Q: What does GFN1-xTB (tight binding) give for Ti6CN5 (C2/m)?
A: The average volume per atom is 9.3 Å³ per atom.

Task: estimate the GGA-PBE result for Mn2LiS4 (Fd-3m) (uniaxially strained by -1.5% along [110]).
Answer: average volume per atom 17.0 Å³ per atom

Task: estimate the GGA-PBE result for InB2AlP4 (Amm2) (uniaxially strained by -1% along [001]).
Answer: average volume per atom 17.0 Å³ per atom

Q: What does PBE+U give for Sr5V2CrO10 (Cm)?
A: The average volume per atom is 14.6 Å³ per atom.

Q: What does PET-OMat-S (machine-learned potential) give for InSb (uniaxially strained by +2% along [001])?
A: The average volume per atom is 36.7 Å³ per atom.
As measured, unstrained InSb (F-43m) has a volume of 33.85 Å³/atom (diffraction).

Q: What does PET-OMAD-S (machine-learned potential) give for TiHf3C4 (Pmmm)?
A: The average volume per atom is 11.7 Å³ per atom.

Q: What does PET-OMAD-S (machine-learned potential) give for AlBN2 (P3m1)?
A: The average volume per atom is 8.2 Å³ per atom.

Q: What does GGA-PBEsol give for Zr3Mo2AlN6 (P3m1) (-1.5% uniaxial strain along [0001])?
A: The average volume per atom is 10.6 Å³ per atom.

Task: estimate the MACE-MPA-0 (machine-learned potential) result for ZrTeO5 (Amm2).
Answer: average volume per atom 15.1 Å³ per atom

Q: What does GGA-PBE give for Ta (Im-3m)?
A: The average volume per atom is 18.3 Å³ per atom.
In experiments on it, the volume is 18.01 Å³/atom (diffraction).

Q: What does GFN1-xTB (tight binding) give for Sn5GeSi10 (P2)?
A: The average volume per atom is 24.4 Å³ per atom.

Task: estimate the GGA-PBE result for Bi3Tl2LiSe6 (C2/m).
Answer: average volume per atom 28.9 Å³ per atom

Task: estimate the r²SCAN result for Ga2ScYN4 (R-3m).
Answer: average volume per atom 11.2 Å³ per atom

Task: estimate the GGA-PBE result for Al4TeSeP2 (Fmm2).
Answer: average volume per atom 22.5 Å³ per atom

Q: What does SevenNet-0 (machine-learned potential) give for Co7Ge4 (P-6m2)?
A: The average volume per atom is 12.4 Å³ per atom.

Task: estimate the GGA-PBEsol result for Ge9Si (R3m) (-0.5% biaxial strain in the (0001) plane).
Answer: average volume per atom 22.3 Å³ per atom

Q: What does GGA-PBEsol give for AlGaAsSb (P3m1)?
A: The average volume per atom is 26.0 Å³ per atom.

Q: What does GGA-PBE give for MoTiC (I-4m2) ((001) in-plane biaxial strain of +0.5%)?
A: The average volume per atom is 13.1 Å³ per atom.

Task: estimate the GGA-PBE result for ZnMnV (Ama2).
Answer: average volume per atom 13.1 Å³ per atom

Task: estimate the revPBE result for NiIr3Si4 (Pm).
Answer: average volume per atom 14.2 Å³ per atom

Task: estimate the PBE+D3(BJ) result for CuAu-ordered Ga2AsSb (P-4m2) ((001) in-plane biaxial strain of +3%).
Answer: average volume per atom 26.8 Å³ per atom

Task: estimate the rigid-ion Morse (force field) result for Mg3Zn4O7 (R3m) (R3m order with 29% unlike pairs).
Answer: average volume per atom 11.8 Å³ per atom

Task: estimate the PBE+D3(BJ) result for low quartz (SiO2).
Answer: average volume per atom 12.6 Å³ per atom
In the lab, it shows a volume of 12.54 Å³/atom (diffraction).

Task: estimate the r²SCAN result for MoRu2Ni (P-6m2).
Answer: average volume per atom 13.5 Å³ per atom